Calculated properties

compound & symmetry & case & theory & calculated band gap [eV] & expt. \\
\hline
GaSc2BN4 & Pm & - & HSEsol & 3.03 & - \\
Hf3S8Ti & P2/m & +0.75% biaxial strain in the (001) plane & PBE+D3(BJ) & 0.35 & - \\
beta-tellurium trioxide & - & +1.12% shear strain between [0001] and [11-20] & HSE06+D3(BJ) & 2.76 & unstrained TeO3 (VF3-type rhombohedral (phase I, beta-TeO3), R-3c): band gap 3.25 eV (powder) \\
Cd4Hg2STe5 & P3m1 & -1% uniaxial strain along [0001] & RPBE & 0.00 & - \\
GaIn3P3Sb & Pm & - & rSCAN & 0.00 & - \\
β-silicon carbide & - & - & PBEsol+D3 & 1.27 & band gap 2.4 eV (beta) \\
Al3InMg2O8 & Cm & - & HSE06@PBE & 4.70 & - \\
AsINi2 & R3m & at 2 GPa & GGA-PBE & 0.00 & - \\
anatase-type stannic oxide & I41/amd & - & GGA-PBEsol & 1.20 & SnO2 (P42/mnm): band gap 3.7 eV (n-type) \\
BaMn2As2 & I4/mmm & no spin & GGA-PBE & 0.00 & BaMn2As2 (I4/mmm): band gap 0.86 eV (single crystal, infrared transmission) \\
AlC2V & P3m1 & -2% uniaxial strain along [0001] & GGA-PBEsol & 0.00 & - \\
MgNa3Se4Y & P-43m & - & HSE06@PBE & 2.97 & - \\
CoN2 (cobalt pernitride) & P-3m1 & - & r²SCAN & 0.00 & - \\
PdNiGeSi & Pm & +4.5% biaxial strain in the (001) plane, other dimensions held & GGA-PBE & 0.00 & - \\
InF3 & Pm-3m & -3.6% biaxial strain in the (001) plane & GW (G0W0 from PBE) & 8.06 & unstrained InF3 (R-3c): band gap 8.2 eV \\
AlCo2Ti & P4/mmm & +2% biaxial strain in the (001) plane & GGA-PBEsol & 0.00 & - \\